{"formula": "Ba2GaSbS6", "sg": "Fm-3m", "xc": "PET-OMat-S (machine-learned potential)", "shear modulus (Hill average) [GPa]": 24.61, "Young's modulus (Hill average) [GPa]": 64.44, "elastic constant C11 [GPa]": 90.29, "elastic constant C12 [GPa]": 39.29, "elastic constant C44 [GPa]": 24.03}
{"formula": "MgCdGa4O8", "sg": "F-43m", "xc": "MACE-MPA-0 (machine-learned potential)", "remark": "without LO-TO splitting", "top optical phonon [cm-1]": 701}
{"formula": "Ti2VC3", "sg": "Immm", "case": "(100) in-plane biaxial strain of +0.5%", "xc": "GGA-PBEsol", "longest distance from Ti to its first shell of neighbours [Å]": 2.140, "strain normal to the (100) plane [%]": -0.262}
{"formula": "La5Pb3C", "sg": "P63/mcm", "xc": "r²SCAN", "lowest optical phonon at the zone centre (negative if imaginary) [cm⁻¹]": -28.59}
{"formula": "MgAg6Cl8", "sg": "Fm-3m", "case": "(110) in-plane biaxial strain of +0.8%", "xc": "GFN1-xTB (tight binding)", "volume [Å³/atom]": 22.3}
{"formula": "GeSi6C6Sn", "sg": "R3m", "case": "uniaxial strain ∥ [11-20]: -2%", "xc": "GGA-PBE", "mean transverse strain [%]": 0.371}
{"formula": "In2AlGaSb4", "sg": "Pm", "xc": "PET-OMat-S (machine-learned potential)", "volume [Å³/atom]": 33.2}
{"formula": "AuScSn2O6", "sg": "Pmm2", "case": "at 7.5 GPa", "xc": "GGA-PBEsol", "volume [Å³/atom]": 12.4}
{"formula": "W2Mo2Se3Te5", "sg": "P3m1", "case": "+2% uniaxial strain along [0001], other dimensions held", "xc": "GLLB-SC", "hole mass (harmonic mean over directions) [m_e]": 0.717}
{"formula": "rhombohedral lithium niobate", "sg": "R3c", "case": "(10-10) in-plane biaxial strain of -1.5%", "measured": "unstrained LiNbO3 (R3c): volume = 10.62 Å³/atom (diffraction)", "xc": "PET-OMat-S (machine-learned potential)", "volume [Å³/atom]": 10.8}
{"formula": "PbSrZrSnO6", "sg": "P4/mmm", "xc": "GGA-PBEsol", "volume [Å³/atom]": 13.8}
{"formula": "InCrBr3", "sg": "P2_1/c", "xc": "PET-OMat-S (machine-learned potential)", "energy of formation [eV/atom]": -0.79}
{"formula": "Sn5S3Se7", "sg": "Cm", "xc": "optB86b-vdW", "calculated band gap [eV]": 0.55}
{"formula": "InGaO3", "sg": "Cm", "xc": "revPBE", "hole mass (harmonic mean over directions) [m_e]": 1.880}
{"formula": "MgNi6Si6", "sg": "P6/mmm", "xc": "GGA-PBE", "largest spin moment on one atom [μB]": 0.000}
{"formula": "gamma-nickel", "measured": "saturation moment per atom = 0.606 μB (fcc, 0 K)", "xc": "GGA-PBE", "net moment [μB/atom]": 0.63}